Computed values

Q: What does r2SCAN give for SrBaO2 (10-17) (space group R-3m, no. 166)?
A: The surface formation energy is 0.66 J m⁻².

Task: estimate the r2SCAN result for CaGeN (010) (space group C2/m, no. 12).
Answer: surface formation energy 0.59 J m⁻²

Q: What does r2SCAN give for LuScB2O6 (space group R-3, no. 148)?
A: The total magnetic moment per atom is 0.00 μB per atom.

Task: estimate the r2SCAN result for rock-salt SrO (100) (space group Fm-3m, no. 225).
Answer: surface formation energy 0.62 J m⁻²

Q: What does the RPA on formation and cohesion (on r2SCAN's orbitals) give for calcite-type SrCO3 (space group R-3c, no. 167)?
A: The E_coh (RPA) is 5.61 eV per atom and the RPA energy of formation ΔEf is -2.41 eV per atom.
When SrCO3 (Pnma) is measured, the formation enthalpy is -1220.1 kJ/mol (298 K).

Q: What does the RPA on formation and cohesion (on r2SCAN's orbitals) give for Ni3Cs2S4 (space group Fmmm, no. 69)?
A: The RPA energy of formation ΔEf is -0.85 eV per atom.

Task: estimate the HSE06 result for TiGa4O8 (space group C2/m, no. 12).
Answer: calculated lowest direct bandgap 4.32 eV, calculated SOC-corrected band gap 4.31 eV, crystal density 5.208 g/cc and formation energy with respect to competing phases 2 meV per atom

Task: estimate the the RPA on a reaction (on r2SCAN's orbitals) result for antifluorite Mg2Ge.
Answer: RPA reaction energy for releasing solid Mg 0.56 eV per Mg atom

Task: estimate the r2SCAN result for Al(SeH)Se (space group Pm).
Answer: total magnetic moment per atom 0.00 μB per atom

Task: estimate the r2SCAN+rVV10 result for InSe3 (space group P1).
Answer: mean atomic volume 28.9 Å³ per atom

Q: What does r2SCAN give for rutile GeO2 (space group P42/mnm)?
A: The crystal density is 6.22 g/cc and the atomization energy per atom is 5.00 eV per atom.
As measured, it has a density of 6.3 g/cm³ (tetragonal) and a cohesive energy of 340.9 kcal/mol (rutile).

Task: estimate the r2SCAN result for Ni9TaSb2 (space group P4/mmm, no. 123) (remark: the magnetic order is undecided).
Answer: site magnetic moment (max.) 0.38 Bohr magnetons, magnetization 0.00 T, abs(P(EF)) 0.00 % and min(E_non-FM) − EFM 0.0 meV per magnetic atom

Q: What does r2SCAN+U give for Fe4Bi2O9 (space group Pbam, no. 55)?
A: The site magnetic moment (max.) is 3.95 Bohr magnetons, the magnetization is 0.00 T and the min(E_non-FM) − EFM is -190.9 meV per magnetic atom.
As measured, it has an ordered moment of 3.52 μB (single crystal, for Fe, 15 K, single-crystal neutron diffraction).

Q: What does r2SCAN give for FeCo3Ge (space group R3m)?
A: The site magnetic moment (max.) is 2.92 Bohr magnetons, the magnetization is 1.55 T, the abs(P(EF)) is 41 % and the min(E_non-FM) − EFM is 117 meV per magnetic atom.

Q: What does r2SCAN give for CsLiSO3·2H2O (space group Cm, no. 8)?
A: The ΔEf is -1.48 eV per atom.

Task: estimate the r2SCAN result for Cu2Ti4O (111) (space group Fd-3m, no. 227).
Answer: surface formation energy 2.09 J m⁻²

Q: What does r2SCAN+U+rVV10 give for Mn4SiO7TeCl2 (space group P21/m, no. 11)?
A: The crystal density is 4.22 g/cc and the formation energy with respect to competing phases is -2 meV per atom.

Task: estimate the r2SCAN+U result for V3Pb2O9 (space group Cc, no. 9).
Answer: calculated energy band gap 1.52 eV

Q: What does r2SCAN+rVV10 give for HgMgSe2 (space group Pmn21, no. 31)?
A: The crystal density is 5.79 g/cc, the formation energy with respect to competing phases is 35 meV per atom and the atomization energy per atom is 2.82 eV per atom.

Q: What does r2SCAN+rVV10 give for kesterite SnZnAg2Te4 (100) (remark: perhaps lowered by a distortion)?
A: The surface formation energy is 0.53 J m⁻².

Q: What does diffusion Monte Carlo on cohesion (with LDA's fixed nodes, against r2SCAN) give for Al2CaSrSi2N6 (space group P1, no. 1)?
A: The DMC correction to E_coh is -0.06 eV per atom.

Q: What does DFT (HSE06) give for spinel Fe2GeO4?
A: The HSE06 starting-point band gap for G0W0 is 2.17 eV.

Task: estimate the r2SCAN+rVV10 result for SnCdSbP (space group I212121, no. 24).
Answer: crystal density 5.40 g/cc, formation energy with respect to competing phases 44 meV per atom and atomization energy per atom 2.85 eV per atom

Task: estimate the AFQMC on the volume (with the RPA's size correction) result for inverse spinel In2MgO4 (space group Imma, no. 74).
Answer: AFQMC bulk modulus 164.9 GPa, volume from auxiliary-field quantum Monte Carlo 12.46 Å³ per atom and auxiliary-field quantum Monte Carlo correction to the volume -0.6 %